Calculated properties

Q: What does r2SCAN+rVV10 give for Rb2ThF6 (space group P-62m, No. 189)?
A: The density is 5.63 g/cm^3 and the E_coh is 5.41 eV atom⁻¹.

Task: estimate the r2SCAN+rVV10 result for Sr2Pt5O12 (space group P-1, No. 2).
Answer: cell volume per atom 14.3 Å3/atom

Q: What does r²SCAN give for LiOs2 (space group P-3m1)?
A: The density is 14.98 g/cm^3, the E_coh is 5.64 eV atom⁻¹ and the electronic DOS g(E_F) is 0.81 per eV per atom.

As measured, CuAlBr4 (P-42c) has a volume of 29.04 Å³/atom (293 K, diffraction).
Task: estimate the GGA-PBE result for alpha-cuprous aluminum tetrabromide.
Answer: cell volume per atom 31.6 Å3/atom

Q: What does HSE06 give for Mn(PO4)F (space group P-1, No. 2)?
A: The HSE06 band gap reduction on ferromagnetic spin alignment is 0.07 eV and the HSE06 band gap E_g for ferromagnetic ordering is 1.92 eV.

Task: estimate the r2SCAN+rVV10 result for CdXe2Br2 (space group P-3m1).
Answer: density 4.64 g/cm^3, energy relative to the most stable decomposition products 12 meV atom⁻¹ and E_coh 1.54 eV atom⁻¹

Q: What does HSE06 give for MgZnSi2O6 (space group C2/c, No. 15)?
A: The theoretical E_gap is 6.01 eV.

Task: estimate the GGA-PBE result for LuPt3 (space group P6_3/mmc, No. 194).
Answer: theoretical E_gap 0.00 eV

Task: estimate the GGA-PBE result for Nb2Os4Si3 (space group Ima2, No. 46).
Answer: enthalpy of formation -0.34 eV atom⁻¹

Q: What does r²SCAN give for NaCaNiH6 (space group F-43m)?
A: The enthalpy of formation is -0.38 eV atom⁻¹.

Task: estimate the r2SCAN+rVV10 result for NaCaBi (space group F-43m, No. 216).
Answer: cell volume per atom 34.4 Å3/atom

Task: estimate the PBEsol+U+V (U and V by linear response) result for CsCoAlF6 (space group C2/m, No. 12) (element: Co).
Answer: PBEsol+U+V band gap 5.81 eV

Q: What does GGA-PBE give for DyMg3 (space group Fm-3m, No. 225)?
A: The density is 3.99 g/cm^3, the energy relative to the most stable decomposition products is -15 meV atom⁻¹ and the electronic DOS g(E_F) is 0.52 per eV per atom.

When Rh2O3 (R-3c) is measured, the density is 8.2 g/cm³ (hexagonal, 298 K).
Task: estimate the r²SCAN result for Rh2O3 (dirhodium trioxide) (space group R-3c, No. 167).
Answer: density 7.97 g/cm^3, energy relative to the most stable decomposition products 7 meV atom⁻¹ and E_coh 4.77 eV atom⁻¹

Task: estimate the r²SCAN result for ScCoCuAl (space group F-43m, No. 216).
Answer: density 5.62 g/cm^3, E_coh 4.46 eV atom⁻¹ and electronic DOS g(E_F) 0.441 per eV per atom

Task: estimate the r²SCAN result for Tl2GeF6 (thallium hexafluorogermanate) (space group Fm-3m, No. 225).
Answer: theoretical E_gap 5.28 eV